Formula, Space group, System, Theory, Remark, Result, experiment
monoclinic ordered W0.5Mo0.5Si2, #12, "(100) facet, t_film = 11.7 Å", RPBE, -, theoretical E_gap 0.00 eV, -
trigonal HfSnSe4, #164, "Sb substitutional on Sn, 1-in-4 replacement", PBE+D3(BJ), -, lattice parameter a 3.777 Å; lattice parameter c 12.17 Å; mean dopant-site bond length (CN = 6) 2.747 Å; volumetric strain based on volume per atom 0.194 %, -
rock-salt BaS, Fm-3m, -, PBE+D3(BJ), -, theoretical minimum direct band gap 2.246 eV, "smallest direct gap 3.94 eV (NaCl structure, 2 K, at X)"
FeNiN, P4/mmm, "neutral Ni vacancy, 24-atom cell, from the pure elements", DFT (PBE), -, ΔE_f 0.90 eV, -
orthorhombic tridymite (SiO2), #20, "Ga substitutional on Si, 1-in-12 replacement", DFT (r2SCAN), -, theoretical largest energy gap near the Fermi level 5.864 eV; theoretical gap between the highest occupied and lowest unoccupied levels 0.000 eV, "undoped SiO2 (amorphous, fused silica): band gap 9.0 eV (298 K)"
triclinic ScTaO4, #2, "(010) facet, t_film = 15.3 Å", hybrid DFT (HSE06), -, theoretical minimum direct band gap 3.391 eV, -
trigonal ordered Si0.5Ge0.5, #156, -, PET-MAD-S 1.6 (machine-learned potential), -, atomic volume 21.4 Å³ per atom, -
trigonal WAlN2, #156, "(11-20) facet, t_film = 6.0 Å", DFT (PBE), -, mean nearest-neighbor separation 1.886 Å; slab thickness d between the centres of the outermost atoms 4.650 Å; shortest interatomic contact 1.823 Å, -
trigonal MgCd2Zn3O6, #156, -, DFT (PBE), -, theoretical gap between the highest occupied and lowest unoccupied levels 0.131 eV, -
CoNiSi4, R-3m, "(11-20) surface, 7.6 Å film", PET-OMat-S (machine-learned potential), -, surface energy per unit area 1.46 J/m^2, -
monoclinic ordered SnMoS3.5Se0.5, #6, "neutral Se-on-Mo antisite defect (next to 6 S), supercell of 24 atoms", PBE+D3(BJ), -, average outward displacement of the defect's nearest neighbors 0.173 Å; maximum atomic displacement in the host lattice 2.881 Å, -
HfNbCN, R3m, -, DFT (PBE), -, D(E) averaged from about 0.4 eV below to about 0.4 eV above E_F 0.304 states/eV per atom, -
Hf2Te3S3, Pm, -, PBE+D3(BJ), -, heat of formation -0.95 eV atom⁻¹, -
trigonal GeSSe, #156, "2D form, 4-layer-thick film", HSEsol, "doubtful: the step to a band edge, which was taken from another method's bands, may not hold here", E_vac − E_VBM 5.58 eV, -
YAlO3, R-3c, "(11-20) surface, 7.9 Å film", DFT (LDA), -, EA 2.91 eV, -
orthorhombic SiC, #44, -, GFN1-xTB (tight binding), -, atomic volume 12.1 Å³ per atom, SiC (R3m): volume 10.33 Å³/atom (diffraction)
TiSi, -, "(001) film, about 10 Å thick", DFT (PBEsol), -, work function φ 4.14 eV, -
WMo2, Cmmm, "(010) surface, 19.8 Å film", EAM (force field), -, surface energy per unit area 2.46 J/m^2, -
ordered ZrNCl0.5Br0.5, -, "Ta substitutional on Zr (site 1 of 2) in a sheet, 1-in-8 replacement", DFT (PBE), "doubtful: the moment doesn't fit the electron count, so bands are partly filled on this k-mesh", total magnetization of the cell 0.556 μ_B; maximum site-projected spin moment 0.069 μ_B, -
trigonal ordered Si0.125Ge0.875, #156, "In substitutional on Si, 1-in-4 replacement", AM05, doubtful: it includes the strain energy of another functional's geometry, energy of substitution 0.60 eV, -
bcc Fe, -, "(001) facet, t_film = 4.3 Å", DFT (PBE), -, magnetization M 2.81 μB per atom, -
1T-PtSe2, -, "2D form, 3-layer-thick film", DFT (r2SCAN), doubtful, work function φ 4.84 eV, -
trigonal GaAlNP, #156, -, DFT (PBE), doubtful, G_VRH 52.65 GPa; Hill Young's modulus E_H 134.6 GPa; elastic stiffness c11 157.3 GPa; elastic stiffness c12 71.80 GPa; elastic stiffness c13 53.16 GPa; elastic stiffness c33 250.2 GPa, -
GaAlN2, Pmc21, "(010) surface, 11.0 Å film", HSE06@PBE, -, theoretical E_gap 3.34 eV, -
orthorhombic Sr4Pt3AuAs4, #25, "neutral As-site vacancy (site 3 of 4), 24-atom cell, μ_i = μ_i(pure element)", DFT (PBE), doubtful, ΔE_f 2.55 eV, -
2H-SnS2, -, "2D form, 2-layer-thick film", PBE0@PBE, -, theoretical minimum direct band gap 3.256 eV, "bulk SnS2 (CdI2 type (C6), P-3m1): smallest direct gap 2.88 eV (direct transition, optical absorption)"
marcasite-type FeP2, #58, "(010) facet, t_film = 16.9 Å", DFT (r2SCAN), doubtful, surface energy per unit area 1.82 J/m^2, -
SnBiSbTe4, -, "neutral Sb-site vacancy in a sheet, supercell of 28 atoms", DFT (PBEsol), doubtful, work function φ 5.41 eV, -
tetragonal ordered Hf0.5Zr0.5Si0.5Ge0.5O4, #82, -, MACE-MPA-0 (machine-learned potential), -, G_VRH 90.69 GPa; Hill Young's modulus E_H 238.8 GPa; elastic stiffness c11 389.3 GPa; elastic stiffness c12 165.6 GPa; elastic stiffness c13 142.1 GPa; elastic stiffness c33 298.1 GPa, -
hcp Cd, P63/mmc, "Pb substituting for Cd, under +2% of biaxial strain in the (0001) plane, 1 in 36", r2SCAN+rVV10, doubtful: it includes the strain energy of another functional's geometry, energy of substitution 0.80 eV, -
monoclinic RuNiSi4, #12, -, PET-OMat-S (machine-learned potential), -, lowest ω_opt(Γ) (< 0 if imaginary) 98.92 cm⁻¹, -
orthorhombic ordered TiSi0.5Ge0.5, #51, -, DFT (PBEsol), -, compression modulus 117 GPa, -